[LAK] SnGeO4 [Pnc2, no. 30]: effective mass of electrons = 0.21 m_0
[PET-OMAD-S (machine-learned potential)] Cu6InAuS4 [R-3, no. 148]: volume = 15.5 Å3/atom
[PBE+U] Co2AlO4 [Imma, no. 74]: volume = 9.7 Å3/atom
[r2SCAN] Ni3Al2 [P4/mmm], +2.25% biaxial strain in the (001) plane: density of electronic states g(E) within roughly 0.2 eV on either side of the Fermi level = 0.653 states/eV per atom, spin polarization P close to the Fermi level = -30.21 %
[rev-vdW-DF2] BiGa3Se2Te4 [R3m, no. 160]: ΔHf = -0.23 eV atom⁻¹
[PBE] YZrCl2, nanosheet, both in-plane lattice constants changed by +1.2% (remark: doubtful): work function Φ = 4.86 eV
[WC] Ti8C5 [R-3m] (remark: doubtful: the average over energy may be far from the value at the Fermi level itself, and can even change the other way): density of electronic states g(E) within roughly 0.4 eV on either side of the Fermi level = 0.506 states/eV per atom
[LDA] Na2Zn2O3 [P43212, no. 96], under biaxial strain of +2% in the (100) plane: effective mass of electrons = 0.24 m_0
[r2SCAN] BaLuMn4O7 [Cc, no. 9]: net magnetization = 0.08 μ_B/atom
[PBE] Ga2PAs [P-4m2], on the lattice of Al2PAs: mean nearest-neighbor separation = 2.425 Å, Ga-site bond length averaged over the 4 nearest neighbours = 2.433 Å
[MACE-MPA-0 (machine-learned potential)] CdZnO2 [R3m, no. 160]: ΔHf = -1.31 eV atom⁻¹
[r2SCAN] ω-titanium, under biaxial strain of +1.6% in the (11-20) plane: volume = 17.4 Å3/atom; vs expt.: unstrained Ti (P63/mmc): volume = 17.64 Å³/atom (diffraction)
[PBE0@PBE] Rb2GeSe3 [C2/m, no. 12], -1.6% strain applied along the [001] axis: calculated Eg = 3.12 eV
[PBE] Co5Pd3Si2Ge2 [Pmm2]: volume = 12.6 Å3/atom
[LDA] TaNb7C4N4 [C2, no. 5] (remark: doubtful: it includes the strain energy of another functional's geometry): ΔHf = -0.91 eV atom⁻¹
[LDA] PbGe [P63mc, no. 186], under biaxial strain of +1.5% in the (11-20) plane: calculated Eg = 0.00 eV
[PBEsol] ZrPd6Ge3Si3 [P-6m2, no. 187]: ΔHf = -0.46 eV atom⁻¹
[PET-OMAD-S+D3(BJ) (machine-learned potential)] SrPbHfTiO6 [Pmmm], -1.5% biaxial strain in the (001) plane: total energy per atom referenced to zero strain = 6.294 meV atom⁻¹, average in-plane stress (tensile positive) = -5.466 GPa
[LDA] hafnium nitride [P63/mmc, no. 194]: density of electronic states g(E) within roughly 0.2 eV on either side of the Fermi level = 0.371 states/eV per atom, mean Fermi speed = 5.565 10⁵ m/s
[PBE] NiTiF6 [Fm-3m, no. 225], lattice fixed to that of NiZrF6: bulk modulus K = 46 GPa
[AM05] Na2Mg3Te4 [P-43m, no. 215]: volume = 34.0 Å3/atom
[SevenNet-l3i5 (machine-learned potential)] Sn2ScTaO6 [P4/mmm, no. 123]: volume = 13.6 Å3/atom
[PBE] Cu4InGa3O8 [P-3m1]: lattice parameter a = 3.094 Å, c-axis lattice parameter = 23.24 Å, ρ = 6.088 g/cc, mean nearest-neighbor separation = 1.915 Å
[HSE06@PBE] GeF2 [P212121], -1% biaxial strain in the (100) plane: calculated Eg = 5.18 eV
[PBE] B2 ScAg [Pm-3m]: bulk modulus K = 81 GPa
[PBEsol] InGaN2 [P4/mmm, no. 123], lattice fixed to that of InScN2: G_VRH = 88.25 GPa, aggregate Young's modulus Y (VRH) = 218.6 GPa, C11 = 297.0 GPa, C12 = 25.31 GPa, C13 = 105.9 GPa, C33 = 188.8 GPa
[r2SCAN] ThPt2Si2 [I4/mmm, no. 139], under biaxial strain of -1.2% in the (100) plane: min. optical phonon freq. at Γ (imag. as negative) = 41.80 cm⁻¹
[PBEsol] tungsten disulfide, nanosheet, both in-plane lattice constants changed by -2%: ionisation energy = 5.66 eV
[PET-MAD-S 1.6+D3(BJ) (machine-learned potential)] Sb2SSeTe [R3m, no. 160]: C44 = 22.40 GPa, Voigt-Reuss-Hill Poisson ratio ν_VRH = 0.269
[PBE] Sr2RuNbO6 [I4/m, no. 87], under biaxial strain of -4.5% in the (001) plane: lattice parameter a = 5.391 Å, c-axis lattice parameter = 8.358 Å, ρ = 6.360 g/cc, mean nearest-neighbor separation = 2.092 Å, minimum distance from Nb to its nearest neighbors = 1.936 Å, longest Nb bond length in the first coordination shell = 2.067 Å
[PBE] Au3Ga3S2Se4, sheet (remark: doubtful): work function Φ = 4.76 eV
[PBE] LiCo2 [P63/mmc], no spin (remark: doubtful): density of electronic states g(E) within roughly 0.4 eV on either side of the Fermi level = 1.581 states/eV per atom